{"compound": "orthorhombic Mn₂Ca₃O₇", "space_group": "Cmc2₁", "system": "substitutional chlorine on the oxygen site (Cl_O) (site 3 of 4), on 1 of 28 sublattice sites", "method": "HSE", "remark": "not the ground state", "calculated widest gap near the Fermi level [eV]": 0.830, "calculated gap between filled and empty levels [eV]": 0.000, "net spin moment of the cell [μB]": 25, "largest spin moment on one atom [μB]": 3.200, "experimental value": "undoped Mn2Ca3O7 (Cmc21): band gap 1.29 eV (polycrystal, 295 K, diffuse reflectance)"}
{"compound": "Ru₂PuSi₂(100)", "space_group": "I4/mmm", "system": "slab thickness = 8.2 Å", "method": "GGA-PBEsol", "mean distance to the nearest neighbour [Å]": 2.486, "distance between the film's outermost nuclei [Å]": 6.187, "shortest distance between two atoms [Å]": 2.327}
{"compound": "Cr₅NaSe₈", "space_group": "C2/m", "method": "HSE", "calculated widest gap near the Fermi level [eV]": 0.802, "calculated gap between filled and empty levels [eV]": 0.802, "largest spin moment on one atom [μB]": 3.171}
{"compound": "Cu₂RbFrTe₂", "space_group": "Cm", "system": "substitutional manganese on the copper site (Mn_Cu) (site 1 of 2), on 1 of 12 sublattice sites", "method": "DD-r²SCANH", "calculated gap between filled and empty levels [eV]": 0.929, "net spin moment of the cell [μB]": 4, "largest spin moment on one atom [μB]": 4.136}
{"compound": "Mo₂VTiN₄(11-20)", "space_group": "P3m1", "system": "slab thickness = 4.2 Å", "method": "r²SCAN+SOC", "remark": "doubtful: it includes the strain energy of another functional's geometry", "surface energy [J/m2]": 2.61}
{"compound": "LuYLi₂F₈", "space_group": "I-4", "method": "GGA-PBEsol", "static dielectric constant": 8.1}
{"compound": "AgPdSc₂", "space_group": "P4/mmm", "system": "neutral antisite scandium on the silver sublattice (Sc_Ag), simulation box of 32 atoms", "method": "r²SCAN", "remark": "doubtful: the average over energy may be far from the value at the Fermi level itself, and can even change the other way", "density of states within about 0.4 eV of the Fermi level [states/eV per atom]": 0.786}
{"compound": "Ga₂SrB₂O₇", "space_group": "R32", "system": "substitutional germanium on the boron site (Ge_B), on 1 of 8 sublattice sites", "method": "DFT-LDA", "net spin moment of the cell [μB]": 1, "largest spin moment on one atom [μB]": 0.528}
{"compound": "WV2O6", "space_group": "P42/mnm", "system": "Ta substituting for V, 1 in 8", "method": "DFT-LDA", "density of states within about 0.4 eV of the Fermi level [states/eV per atom]": 0.551, "spin polarisation near the Fermi level [%]": 46.10, "net spin moment of the cell [μB]": 15.29, "largest spin moment on one atom [μB]": 1.787}
{"compound": "NiCo₂Hf₃Si₃(11-20)", "space_group": "P3m1", "system": "slab thickness = 7.9 Å", "method": "r²SCAN", "mean distance to the nearest neighbour [Å]": 2.350, "distance between the film's outermost nuclei [Å]": 6.326, "shortest distance between two atoms [Å]": 2.221}
{"compound": "AlGeO₃", "space_group": "P-31m", "method": "r²SCAN", "hole mass (harmonic mean over directions) [m_e]": 0.688, "shear modulus (Hill average) [GPa]": 77.01, "Young's modulus (Hill average) [GPa]": 196.7, "elastic constant C11 [GPa]": 337.5, "elastic constant C12 [GPa]": 90.38, "elastic constant C13 [GPa]": 71.06}
{"compound": "MgCdZn6O8", "space_group": "Pm", "system": "N substituting for O (site 5 of 8), 1 in 16", "method": "GGA-PBEsol", "substitution energy [eV]": 4.63}